Computed values

- BaNi2AsP (P4/nmm): r2SCAN density 6.23 g/cm^3, energy above the convex hull of competing phases 70 meV per atom, cohesion energy 4.33 eV/atom, DOS at the Fermi level 0.69 per eV per atom
- Zr3Be5Zn (P-62m): r2SCAN minimum plasma energy ħω_p over all directions 3.61 eV, ωp (maximum over directions) 5.41 eV, rms Fermi velocity 4.34 10⁵ m/s, resistivity–mean free path product 12.0 10⁻¹⁶ Ω m², resistivity–mean free path product along the most favorable axis 7.2 10⁻¹⁶ Ω m², ρλ along the worst axis 17.7 10⁻¹⁶ Ω m²
- La3Au3Sb4 (I-43d), start: r²SCAN: G0W0 from r2SCAN offset of the smallest direct gap above the band gap in G0W0 starting from r2SCAN 0.16 eV
- FePO4 (Cc): r2SCAN+U maximum local magnetic moment 3.85 Bohr magnetons, magnetization 0.00 T, energy advantage of parallel spin alignment over the best alternative arrangement -16 meV per magnetic atom [experimental value: FePO4 (Pnma): ordered moment 4.15 μB (for Fe, at 2 K, by neutron diffraction, on a powder)]
- scheelite-type HfSiO4 (I4_1/a): PBE V/N 10.0 Å³ per atom [experimental value: HfSiO4 (I41/amd): volume 10.73 Å³/atom (diffraction)]
- Au2BrCl (Cmm2): r2SCAN+rVV10 net spin moment 0.00 μB/atom
- Co3Fe9O16 (P2): r2SCAN+U density 5.21 g/cm^3, energy above the convex hull of competing phases 4 meV per atom
- YFe3Si2 (P6/mmm): r2SCAN formation energy from the elements -0.46 eV/atom